Simulation summary

With r2SCAN meta-GGA, we obtain for tetragonal CaGaAlSe4 (space group No. 82) a cell volume per atom of 26.6 Å3/atom.
As measured, ThOTe (P4/nmm) has an optical gap of 1.45 eV (at an unstated temperature, by optical absorption, on a single crystal). With HSEsol, we obtain for ThOTe (space group P4/nmm) a calculated energy band gap of 0.64 eV.
Calculations on tetragonal lithium calcium germanate (Li2CaGeO4) (space group No. 121) with r2SCAN+rVV10 yield a mass density of 3.71 g/cm³, an energy relative to competing phases of -23 meV atom⁻¹ and a cohesion energy of 5.11 eV per atom.
Calculations on a (11-20)-oriented surface of rhombohedral Bi3ScO6 (space group No. 148) with r2SCAN+rVV10 yield a surface energy γ of 0.45 J m-2.
With r2SCAN meta-GGA, we obtain for the (110) surface of Bi2O2(BO3) (space group Cmc21) a surface energy γ of 0.34 J m-2.
With r2SCAN meta-GGA, we obtain for tetragonal ordered Mg0.5Zn0.5Ga (space group No. 123) a room-temperature resistivity of 7.2 μΩ·cm.
With perturbation theory (r2SCAN), we obtain for rhombohedral Bi3InTe6 (space group No. 160) an optical dielectric constant (AMSET input) of 22.3.
With r2SCAN+rVV10, we obtain for a (0001)-oriented surface of rhombohedral Sr2AsCl (space group No. 166) an ionization potential of 3.94 eV.
Calculations on tetragonal Mn2Co (space group No. 139) with Meep, on r2SCAN yield a wire-grid extinction ratio (ER) at λ = 365 nm of 37.4 dB and a wire-grid transmission for the passed polarisation at 365 nm of 67 %.
With r2SCAN meta-GGA, we obtain for a (100)-oriented surface of monoclinic Bi3InTa4O16 (space group No. 3) a surface energy γ of 0.76 J m-2.
Calculations on rhombohedral Sc2GeTe (space group No. 166) with G0W0@r2SCAN yield a G0W0 electron lifetime at 2 eV of 11.2 fs, a single-shot GW inelastic MFP of excited electrons at 2 eV of 2.7 nm, a single-shot GW inelastic MFP of excited electrons at 5 eV of 0.8 nm, a G0W0 hole lifetime at 2 eV of 6.5 fs and a hole λ_inel (2 eV, G₀W₀) of 2.2 nm.
With r2SCAN meta-GGA, we obtain for tetragonal K2CdIn7 (space group No. 115) a net magnetic moment μ of 0.00 μB per atom.